DFT results

HfTiN (Pmn21), (010) surface, 10.4 Å film by PET-OMAD-S (machine-learned potential) -> surface energy 2.4 J/m2
cubic Laves phase Pd₂Sr, substitutional barium impurity at the strontium site, with 25% barium by rev-vdW-DF2 -> density of states within about 0.4 eV of the Fermi energy 0.421 states/eV per atom
NaAgCl2 (P2/m) by DFT-LDA -> calculated widest band gap in the vicinity of the Fermi level 1.758 eV, calculated highest occupied to lowest unoccupied eigenvalue gap 1.758 eV
HgSSeZn (P3m1) by Stillinger-Weber (force field) -> mean atomic volume 24 A^3/atom
tin(IV) nitride (Sn₃N₄) (I-43d) by MACE-MPA-0 (machine-learned potential) -> polycrystalline shear modulus in the Voigt-Reuss-Hill approximation 39.65 GPa, Young's modulus E in the Hill approximation 106.3 GPa, C11 136.1 GPa, C12 98.96 GPa, C44 65.48 GPa, Poisson's ratio νH in the Hill approximation 0.341 [experiment: Sn3N4 (γ, spinel, Fd-3m): shear modulus = 64 GPa (nanoindentation)]
Al₅Cu, (001) slab, approx. thickness: 13 Å, orientation: {111} (parent cubic basis), substitution: Ga for outermost Al by RPBE (remark: doubtful) -> density of states within about 0.2 eV of the Fermi energy 0.337 states/eV per atom
ScTaO4 (C2/c), Ti substituting for Sc, 1 in 4 by DFT (PBE) -> a-axis length 6.816 Å, b lattice parameter 10.86 Å, lattice constant c 4.918 Å, average bond length at the dopant site (8 nearest neighbors) 2.273 Å, volumetric strain based on volume per atom -0.198 %
NiSiV (F-43m) by DFT (PBE) -> density of states within about 0.2 eV of the Fermi energy 1.333 states/eV per atom, mean Fermi velocity ⟨vF⟩ 1.338 10⁵ m/s, spin polarisation of the electronic states near the Fermi level 83.88 %, polycrystalline shear modulus in the Voigt-Reuss-Hill approximation 72.66 GPa, Young's modulus E in the Hill approximation 190.8 GPa, C11 245.4 GPa
willemite-II silicon nitride, neutral hydrogen interstitial, supercell size: 28 atoms, chemical potential limit: N-rich by r2SCAN meta-GGA -> E_form 3.7 eV
ZrCl3 (P63/mcm), Hf substituting for Zr, 1 in 6 by r2SCAN+D3(BJ) -> a-axis length 6.338 Å, lattice constant c 5.993 Å, average bond length at the dopant site (6 nearest neighbors) 2.501 Å, volumetric strain based on volume per atom -0.460 %
Be₄NiSi (F-43m) by AM05 (remark: doubtful) -> density of states within about 0.4 eV of the Fermi energy 0.256 states/eV per atom
C₃HfTa₂ (P-3m1), (10-10)-oriented surface, 5.5 Å thin film by revPBE (remark: doubtful: it includes the strain energy of another functional's geometry) -> surface energy 3.7 J/m2
AgAu (R-3m), (10-11)-oriented surface, 10.1 Å thin film by DFT (PBE) -> ⟨dNN⟩ 2.875 Å, film thickness (nucleus to nucleus) 9.035 Å, separation of the closest pair of atoms 2.826 Å
AsGa₂InP₂, (100) slab, roughly 8 angstroms thick, using the ordered phase's crystallographic axes, outermost arsenic atoms replaced by antimony by PBE+D3 -> E_vac − E_CBM 3.8 eV
Al₂CoCu (Pmn2₁), (100)-oriented surface, 6.2 Å thin film by DFT (PBEsol) -> density of states within about 0.2 eV of the Fermi energy 0.700 states/eV per atom
SnGe (Cm), Sb substituting for Ge (site 1 of 5), 1 in 15 by MACE-MPA-0 (machine-learned potential) -> substitution energy 0.0 eV
ordered W₀.₅Mo₀.₅O₂ (P-6m2), neutral molybdenum vacancy, supercell size: 24 atoms by DFT (PBEsol) (remark: doubtful) -> M_tot per cell 0.102 Bohr magnetons, maximum local spin moment 0.025 Bohr magnetons
thiogallate-type cadmium thioaluminate, substitutional gold impurity at the cadmium site, 1-in-5 replacement by DFT (PBEsol) -> a-axis length 5.538 Å, lattice constant c 10.01 Å, average bond length at the dopant site (4 nearest neighbors) 2.446 Å, volumetric strain based on volume per atom -0.550 %
CuIr (P-6m2) by DFT (PBEsol) -> K0 266 GPa
L12 CuNi₃, (111)-oriented surface, 10.1 Å thin film by DFT (PBEsol) (remark: doubtful) -> density of states within about 0.2 eV of the Fermi energy 1.368 states/eV per atom, spin polarisation of the electronic states near the Fermi level -61.87 %
O₈ScTa₂Y (P2), neutral tantalum vacancy (site 2 of 2), supercell size: 24 atoms by DFT (PBE) -> M_tot per cell 5 Bohr magnetons, maximum local spin moment 0.697 Bohr magnetons
LaAgSb2 (P4/nmm), (100) surface, 6.6 Å film by PET-OMAD-S (machine-learned potential) -> surface energy 0.8 J/m2
PtPdCo2Ge4 (Pm) by MACE-MPA-0 (machine-learned potential) -> mean atomic volume 15 A^3/atom
zinc(II) oxide (ZnO) (P4₂/mnm), (100)-oriented surface, 11.0 Å thin film by r2SCAN+D3(BJ) -> E_vac − E_CBM 4.4 eV [experiment: ZnO (P63mc): electron affinity = 4.2 eV (approximate value)]
CNb₂Sn MAX phase, substitutional phosphorus impurity at the carbon site, 1-in-8 replacement by DFT (PBEsol) -> density of states within about 0.4 eV of the Fermi energy 0.509 states/eV per atom
lautite (AsCuS) (Pnma), (010)-oriented surface, 3.8 Å thin film by DFT (PBEsol) -> surface energy 0.4 J/m2
HfS₈Ti₂Zr (P3m1), neutral hydrogen interstitial, supercell size: 36 atoms by PBE+D3(BJ) -> maximum change in position of a host atom 0.194 Å
NbSi₄W (Cmmm), (100)-oriented surface, 4.6 Å thin film by r2SCAN meta-GGA -> WF 4.3 eV
AgLi (R-3m) by DFT (PBE) -> mean atomic volume 16 A^3/atom [experiment: AgLi (Pm-3m): volume = 15.90 Å³/atom (diffraction)]
HfReSi (P31m), neutral hafnium vacancy, supercell size: 27 atoms by r2SCAN meta-GGA -> avg. 1NN radial relaxation around the defect (+ outward, − inward) -0.062 Å, maximum change in position of a host atom 0.186 Å
Ga₂In₃N₈Y₃ (Cm) by DFT-LDA -> conduction-band effective mass 0.17 m0
NbTi3Si4 (Pmmm), neutral Si vacancy (site 2 of 2), 32-atom cell by DFT (PBE) -> density of states within about 0.4 eV of the Fermi energy 0.629 states/eV per atom